DFT results

Formula; Symmetry; System; Functional; Remark; Result; measured
Mn1 Si2 Zr6; P6̄2m; substitutional Bi impurity at the Si site (BiSi), 16.7% Bi; PBEsol; -; average DOS within approximately ±0.4 eV of the Fermi level 1.004 states/eV per atom; -
M'-YTaO4; P2/c; Rh substituting for Y, 1 in 4; HSE06; -; "calculated largest spacing between adjacent energy levels near the Fermi level 3.581 eV; calculated electronic gap between occupied and empty levels 3.581 eV"; undoped YTaO4 (P2/c): band gap 5.1 eV (powder, absorption edge and luminescence excitation)
Ag1 Cu5 O8 Zn1; Immm; -; r²SCAN; -; average distance from Ag to its 4 nearest neighbors 2.076 Å; -
Au1 Bi1 Pd1 Pt1; F4̄3m; neutral vacant Au site (VAu), 32-atom cell, from the pure elements; PET-OMAD-S (machine-learned potential); -; energy of formation 0.7 eV; -
PdAg5; Cmmm; (100) surface, 8.1 Å film; PET-OMAD-S (machine-learned potential); -; surface energy per unit area 1.2 J/m2; -
Au1 Ba1 Sb1 Se3; P2₁/m; substitutional P impurity at the Sb site (PSb), 1 in 4; r²SCAN; -; average DOS within approximately ±0.4 eV of the Fermi level 0.100 states/eV per atom; -
Ti2AlC MAX phase; P63/mmc; Nb substituting for Ti, 1 in 16; HISS; -; average DOS within approximately ±0.4 eV of the Fermi level 0.263 states/eV per atom; -
SrRhCoSi2; I-4m2; (100) surface, 6.0 Å film; r²SCAN; doubtful; vacuum work function 3.7 eV; -
Ag2 Hg1 O4; I4₁/a; neutral vacant O site (VO), 28-atom cell; HSE06; -; "calculated largest spacing between adjacent energy levels near the Fermi level 0.527 eV; calculated electronic gap between occupied and empty levels 0.527 eV"; -
Al4 As3 In1 Sb2; Imm2; -; HSE06; -; calculated lowest direct band-gap energy E_dir 1.607 eV; -
Ta2Nb5; C2/m; neutral Nb vacancy (next to 5 Nb and 3 Ta), 28-atom cell; r²SCAN; -; average DOS within approximately ±0.4 eV of the Fermi level 1.222 states/eV per atom; -
Chevrel-phase YMo₆S₈; -; neutral Y self-interstitial (Yᵢ), 30-atom cell; r²SCAN; -; max. displacement of host atoms 0.487 Å; -
alpha-MgCl₂; -; sheet, 2 layers; r²SCAN+D3(BJ); -; cleavage energy E_cl 0.2 J/m2; -
(101̄0)-oriented Mo3 W5 surface; R32; 4.1 Å film; HSE06; -; calculated energy gap 0.0 eV; -
MgTiCu4In2; P4/mmm; V substituting for Ti, 1 in 4; PBEsol; -; substitution energy 1.2 eV; -
(101)-oriented Bi2 C1 Ti6 surface; I4/mmm; 14.5 Å film; PBEsol; -; calculated energy gap 0.0 eV; -